Within CHGNet 0.3.0 (machine-learned potential), tungsten digermanide [No. 139] (biaxial ε∥ = +1%, (100) plane) is found to have a volume of 15.6 Å³ per atom. In2AlGaSb3As [Amm2] was studied in LDA (remark: without LO-TO splitting), where its highest zone-center phonon equals 306 cm⁻¹. PbMgSe2 [R-3m] (at 1 GPa) was studied in PBEsol, where its electron effective mass equals 0.24 electron masses. Cd₃STe₂ [No. 139] was studied in r2SCAN, where its density equals 6.630 g/cm³, its mean distance to the nearest neighbour equals 2.793 Å, its lattice constant a equals 4.172 Å, its lattice constant c equals 17.98 Å and its mean distance from the Cd site to its 6 nearest neighbours equals 2.971 Å. Within PET-MAD-S 1.6 (machine-learned potential), ilmenite magnesium metastannate is found to have a shear modulus (Hill average) of 86.86 GPa, a Young's modulus (Hill average) of 220.4 GPa, an elastic constant C11 of 307.0 GPa, an elastic constant C12 of 128.0 GPa, an elastic constant C13 of 80.79 GPa and an elastic constant C33 of 252.3 GPa. In₂PAs [No. 115] was studied in PBE, where its volume equals 28.0 Å³ per atom. Sn₃TiS₇Te [No. 160] was studied in PBE, where its volume equals 24.8 Å³ per atom. Within PBEsol, Co₂GeSi [No. 4] (biaxial ε∥ = -0.8%, (100) plane) is found to have a volume of 11.2 Å³ per atom. Within PBE+D3(BJ), BaCuSnO₄ (barium copper tin oxide) [No. 107] is found to have a formation energy of -1.38 eV per atom. Within PBE+U, Mn₂PI [No. 8] (-3% [100] uniaxial strain) is found to have a largest spin moment on one atom of 4.160 μB. Within HSE06@PBE, parascandolaite (potassium magnesium fluoride) (+3% [110] uniaxial strain) is found to have a calculated band gap of 9.39 eV. Within LDA, layered lithium cobalt oxide [No. 166] is found to have an elastic constant C33 of 239.4 GPa, an elastic constant C44 of 67.37 GPa, a Poisson's ratio (Hill average) of 0.263, a longitudinal speed of sound in a polycrystal of 7.524 km/s, a transverse speed of sound in a polycrystal of 4.267 km/s and an elastic Debye temperature of 718.9 K. Experiment gives it a Poisson's ratio of 0.24 (pulse-echo ultrasound), a longitudinal speed of sound of 6.96 km/s (roughly, at 95% of full density, by pulse-echo ultrasound, on a textured polycrystal) and a transverse speed of sound of 4.088 km/s (polycrystal, 95% dense, ultrasonic pulse-echo).